First-principles data

Calculations on Ag_Mg (next to 10 Mg and 2 Sn) in Mg6SnAs (space group Amm2, orthorhombic) (4.17% Ag doping) with LDA yield a density of electronic states g(E) within roughly 0.4 eV on either side of the Fermi level of 0.349 states/eV per atom.
With LDA, we obtain for AsP3 (space group R-3m) a density of electronic states g(E) within roughly 0.4 eV on either side of the Fermi level of 0.172 states/eV per atom, a mixing energy relative to As and P in the R-3m structure of 40.85 meV atom⁻¹ and a Poisson's ratio from the Hill-averaged bulk and shear moduli of 0.180.
Calculations on V_Nb^{0} in fluorite-type NbH2 (48-atom simulation cell) with TPSS yield a density of electronic states g(E) within roughly 0.4 eV on either side of the Fermi level of 0.374 states/eV per atom.
With GGA-PBE, we obtain for N_S (next to 1 Mo and 2 Re) in MoReS2Te2 (space group Imm2, orthorhombic) (12.5% N doping) (remark: doubtful: the average over energy may be far from the value at the Fermi level itself, and can even change the other way) a density of electronic states g(E) within roughly 0.4 eV on either side of the Fermi level of 0.456 states/eV per atom.
Calculations on Sb2Te3 (space group Immm) with GGA-PBE yield a density of electronic states g(E) within roughly 0.4 eV on either side of the Fermi level of 0.619 states/eV per atom.
With GGA-PBE, we obtain for Si_i^{0} in Si2GeSn (space group R3m, rhombohedral) (28-atom simulation cell) a density of electronic states g(E) within roughly 0.4 eV on either side of the Fermi level of 0.140 states/eV per atom.
As measured, CrAs (Pnma) has an ordered moment of 1.7 μB (orthorhombic MnP-type, powder, for Cr, neutron diffraction). With GGA-PBE, we obtain for MnP-type CrAs a density of electronic states g(E) within roughly 0.4 eV on either side of the Fermi level of 0.584 states/eV per atom, a spin polarization ratio near the Fermi energy of 6.62 % and a maximum local spin moment of 2.341 μ_B.
With r²SCAN, we obtain for Au_Pd (next to 5 Pd and 5 Ti) in Ti3Pd5 (space group P4/mmm, tetragonal) (1 out of 20) a density of electronic states g(E) within roughly 0.4 eV on either side of the Fermi level of 0.696 states/eV per atom.
Calculations on I_S (site 1 of 3) in a sheet of TaSn2S3Se3 (1 out of 9) with GGA-PBEsol yield a density of electronic states g(E) within roughly 0.4 eV on either side of the Fermi level of 0.312 states/eV per atom.
With r²SCAN, we obtain for Sb_Co in CoSe (space group P-3m1, trigonal) (1 out of 18) a density of electronic states g(E) within roughly 0.4 eV on either side of the Fermi level of 0.450 states/eV per atom, a spin polarization ratio near the Fermi energy of 27.33 % and a maximum local spin moment of 1.491 μ_B.
With optB86b-vdW, we obtain for NbWS3Se (space group P3m1, trigonal) (remark: doubtful) a density of electronic states g(E) within roughly 0.4 eV on either side of the Fermi level of 0.389 states/eV per atom.
Calculations on Cl substituting for S in Zr2Pt3S2Se8 (space group P-3m1) (1 in 6) with PBE+D3(BJ) yield a density of electronic states g(E) within roughly 0.4 eV on either side of the Fermi level of 0.211 states/eV per atom.